First-principles data

When galaxite (MnAl2O4) is calculated with r2SCAN+D4 (remark: in its own antiferromagnetic order), the magnetic moment is 0.00 μB per atom. When half-Heusler HfCoSb (space group F-43m) is calculated with vdW-DF3-opt2, the elastic constant C33 is 286 GPa, the elastic constant C44 is 74.5 GPa and the elastic constant C66 is 74.5 GPa. We ran PBE0 on ScCl3 (space group #148) and found that its lattice constant a is 6.453 Å and its lattice constant c is 20.287 Å. In experiments on it, a = 6.38, c = 17.79 Å (hexagonal). When rock-salt BaSe (space group #225) is calculated with B3LYP, the computed least direct gap is 3.61 eV. In experiments on it, the smallest direct gap is 3.66 eV (NaCl type, single crystal, 2 K, direct gap at X point). When rutile NiF2 is calculated with PBE+U, the formation energy is -2.34 eV per atom. When it is measured, the formation enthalpy is -157.5 kcal/mol, or -2.277 eV/atom (298 K). When ferroselite (FeSe2) is calculated with vdW-DF3-opt2, the formation energy is -0.42 eV per atom. Measurements on it find a formation enthalpy of -0.3755 eV/atom (powder, 298.15 K, assessed thermochemical data). When Tl2TeI6 (space group #14) is calculated with r2SCAN, corrected for spin-orbit coupling, the formation energy is -0.40 eV per atom. When L12 FeNi3 (space group Pm-3m) is calculated with BEEF-vdW, the volume is 11.4 Å³ per atom. Experimentally, it has a volume of 11.14 Å³/atom (diffraction).